Compound  Symmetry  System  Theory  Mean atomic volume [A^3/atom]  experiment
La3InTe2  Immm  -  r2SCAN+rVV10  34.4  -
Na3TmSi2O7  P6_3  -  r2SCAN meta-GGA  13.2  -
palladium diselenide (PdSe2)  C2/c  -  r2SCAN+rVV10  20.4  PdSe2 (Pbca): volume = 21.20 Å³/atom (diffraction)
Hf5Si4  Pnma  -  r2SCAN meta-GGA  17.7  -
Ca2SiSe4  Pnma  -  HSEsol  27.7  -
Tl2Ca4Te5  P-3m1  -  r2SCAN meta-GGA  34.2  -
Tl3Zr6N4  Cmcm  no spin  r2SCAN meta-GGA  16.5  -
Nb3N5  Cmcm  -  r2SCAN meta-GGA  12.8  -
In12Ga11Si2P23  P3m1  -  HSE06 hybrid DFT  23.0  -
Ag11Cr6O24  C2/m  -  r2SCAN+U  13.1  -
chalcopyrite CuBS2  -  -  HSE06 hybrid DFT  14.2  -
Cu11Au7Si2  Cm  -  r2SCAN meta-GGA  13.7  -
IrZn16Ge8Si8As31  P1  -  r2SCANh  21.8  -
TiTa2Si6  Cmcm  -  r2SCAN+rVV10  14.6  -
Y2GaS  Cmcm  -  r2SCAN+rVV10  22.2  -
yttrium scandium gallium garnet (Y3Sc2Ga3O12)  P31m  -  r2SCAN meta-GGA  12.2  -
Co2Ni2Pt5  I4/mmm  -  r2SCAN meta-GGA  13.5  -
Al4GeO8  C2/m  -  r2SCAN meta-GGA  9.9  -
AgBi2Te4  R-3m  -  r2SCAN meta-GGA  32.1  -
TiWN2  Imm2  -  r2SCAN meta-GGA  9.8  -
La4Re6O19  I23  -  r2SCAN+rVV10  12.6  -
KTl7U2O10  Pm  -  r2SCAN meta-GGA  19.7  -
CsSn7Se12S2  P-3  -  r2SCAN+rVV10  35.7  -
NaCdZn2AlSe5  P212121  -  r2SCAN meta-GGA  24.1  -